{"formula": "FeCs2BrF6", "sg": "I4/mmm", "case": "+2.4% uniaxial strain along [110], other dimensions held", "xc": "r²SCAN", "magnetization M [μ_B/atom]": 0.50}
{"formula": "SrCsH3", "sg": "Pm-3m", "xc": "LDA (VWN)", "theoretical VBM–CBM gap [eV]": 2.39}
{"formula": "NaInS2", "sg": "I-42d", "xc": "SCAN0", "theoretical VBM–CBM gap [eV]": 3.97, "lab value": "NaInS2 (R-3m): band gap 2.3 eV"}
{"formula": "Y4Sb3S", "sg": "Pmm2", "case": "+1% biaxial strain in the (100) plane", "xc": "MACE-MPA-0 (machine-learned potential)", "strain-induced change in total energy [meV/atom]": 1.926, "⟨σ∥⟩ (tension positive) [GPa]": 1.054}
{"formula": "Pb2CdZnSe4", "sg": "P3m1", "xc": "HSE06", "volume [Å³/atom]": 31.9}
{"formula": "Au2Ni", "sg": "Cmcm", "xc": "EAM (force field)", "arithmetic mean of the Voigt and Reuss shear moduli [GPa]": 36.25, "Young's modulus (Voigt–Reuss–Hill average) [GPa]": 101.0, "Γ-point frequency of the computational cell's topmost phonon branch [cm-1]": 172.5, "configurational energy (I4/mmm ordering taken as zero) [meV/atom]": 6.024, "νH": 0.393, "longitudinal sound velocity vl (polycrystalline) [km/s]": 3.528}
{"formula": "InPd2Ce", "sg": "Fm-3m", "xc": "PBEsol", "average band velocity magnitude at EF [10⁵ m/s]": 1.999, "spin polarization P close to the Fermi level [%]": 33.02, "maximum local spin moment [Bohr magnetons]": 0.273, "lab value": "InPd2Ce (P63/mmc): ordered moment 0.11 μB (for Ce, In NMR and NQR in the antiferromagnetic state)"}
{"formula": "Cd5ZnSe4Te2", "sg": "P3m1", "xc": "PBEsol", "remark": "without LO-TO splitting", "ω_max(Γ) [cm-1]": 216}
{"formula": "Sn2Rh3Ba", "sg": "P6/mmm", "case": "-1% biaxial strain in the (11-20) plane", "xc": "r2SCAN+SOC", "volume [Å³/atom]": 20.9}
{"formula": "SnIn4S4", "sg": "Pa-3", "xc": "BEEF-vdW", "formation enthalpy [eV/atom]": -0.54}
{"formula": "YZn2SrTe4", "sg": "P2/m", "xc": "r²SCAN", "average DOS within approximately ±0.2 eV of the Fermi level [states/eV per atom]": 0.455, "arithmetic mean of the Voigt and Reuss shear moduli [GPa]": 11.43, "Young's modulus (Voigt–Reuss–Hill average) [GPa]": 31.19, "νH": 0.364, "longitudinal sound velocity vl (polycrystalline) [km/s]": 3.061, "speed of sound (shear waves, polycrystal) [km/s]": 1.417}
{"formula": "AlScSi2", "sg": "P-3m1", "case": "on the lattice of YAlSi2", "xc": "HSE06", "theoretical VBM–CBM gap [eV]": 0.00}
{"formula": "Ir6ZrHfB", "sg": "F-43m", "case": "+3% biaxial strain in the (001) plane, other dimensions held", "xc": "SevenNet-0 (machine-learned potential)", "strain-induced change in total energy [meV/atom]": 46.83, "⟨σ∥⟩ (tension positive) [GPa]": 15.59}
{"formula": "CuFe", "sg": "P4/mmm", "xc": "PBEsol", "c12 [GPa]": 53.73, "c13 [GPa]": 158.8, "c33 [GPa]": 239.5, "c44 [GPa]": 109.3, "maximum local spin moment [Bohr magnetons]": 2.437, "orbital magnetic moment μL of the most magnetic species [Bohr magnetons]": 0.055, "lab value": "Fe0.5Cu0.5 (alloy, Fm-3m): ordered moment 2.35 μB (for Fe, low-temperature saturation magnetization)"}
{"formula": "Al5Ga3N7P", "sg": "P3m1", "xc": "r²SCAN", "volume [Å³/atom]": 11.7}
{"formula": "NbCo4Al3", "sg": "I4/mmm", "case": "+2% biaxial strain in the (001) plane, other dimensions held", "xc": "PBEsol+DMFT", "largest paramagnetic-state d-shell local moment at long times [Bohr magnetons]": 0.382, "largest instantaneous d-shell magnetic moment [Bohr magnetons]": 1.703, "quasiparticle mass renormalisation": 1.720}
{"formula": "CaMnF6", "sg": "P312", "xc": "PBEsol", "remark": "doubtful", "effective mass of electrons [mₑ]": 8.34}
{"formula": "ZnSbAs", "sg": "P3m1", "case": "-4.5% biaxial strain in the (0001) plane", "xc": "M06-SX", "average DOS within approximately ±0.2 eV of the Fermi level [states/eV per atom]": 0.255, "average band velocity magnitude at EF [10⁵ m/s]": 12.36}
{"formula": "Al5N3As2", "sg": "R3m", "case": "on the lattice of Ga5N3As2", "xc": "r²SCAN", "average DOS within approximately ±0.2 eV of the Fermi level [states/eV per atom]": 0.113}
{"formula": "Al8Cu2W", "sg": "C2/m", "case": "on the lattice of WMo2Al8", "xc": "r²SCAN", "average DOS within approximately ±0.4 eV of the Fermi level [states/eV per atom]": 0.389}
{"formula": "Ag3Fe2Ge", "sg": "P63/mmc", "xc": "PBEsol", "magnetization M [μ_B/atom]": 0.99}
{"formula": "C10H12Cl2CuN4O2", "sg": "P-1", "xc": "GAM", "maximum local spin moment [Bohr magnetons]": 0.478}
{"formula": "CaSrNI", "sg": "P-3m1", "xc": "PBEsol", "lowest zone-center optical phonon frequency (negative if imaginary) [cm-1]": 49.12}
{"formula": "gamma-Ta2Ba4O9", "sg": "P63/m", "xc": "r²SCAN", "volume [Å³/atom]": 17.7, "lab value": "volume 17.83 Å³/atom (diffraction)"}
{"formula": "ZrVSb", "sg": "I4/mmm", "xc": "PET-MAD-S 1.6 (machine-learned potential)", "lowest zone-center optical phonon frequency (negative if imaginary) [cm-1]": 40.23}
{"formula": "Bi2Fr9Sb", "sg": "Immm", "case": "-1.5% biaxial strain in the (010) plane", "xc": "r²SCAN", "strain-induced change in total energy [meV/atom]": 0.448, "⟨σ∥⟩ (tension positive) [GPa]": -0.087}
{"formula": "Hf3Ba4O10", "sg": "I4/mmm", "case": "-2% uniaxial strain along [001]", "xc": "HSE06", "cell parameter a [Å]": 4.175, "unit-cell parameter c [Å]": 29.43, "density ρ [g/cm3]": 8.059, "mean distance to the closest neighbouring atom [Å]": 2.222, "shortest bond length from O to its first coordination sphere [Å]": 2.039, "longest O–neighbour distance in the first coordination sphere [Å]": 2.087}
{"formula": "6R-TaSe2", "case": "at 1.5 GPa", "xc": "LDA", "average DOS within approximately ±0.2 eV of the Fermi level [states/eV per atom]": 0.555}
{"formula": "C12Cl8N4O2", "sg": "C2/m", "xc": "SevenNet-l3i5+D3(BJ) (machine-learned potential)", "volume [Å³/atom]": 15.8}
{"formula": "Tl3AlSn4", "sg": "Cmmm", "xc": "r²SCAN", "remark": "doubtful", "average DOS within approximately ±0.2 eV of the Fermi level [states/eV per atom]": 0.392}
{"formula": "KCsTeF6", "sg": "P312", "case": "+3.6% shear strain between [0001] and [11-20]", "xc": "BEEF-vdW", "optical transition energy (median) [eV]": 8.138, "strain-induced change in total energy [meV/atom]": 0.704, "shear stress σs [GPa]": 0.251}
{"formula": "MnZnY2O6", "sg": "C2/m", "case": "spins alternating (010) planes", "xc": "HSE06", "theoretical VBM–CBM gap [eV]": 3.56}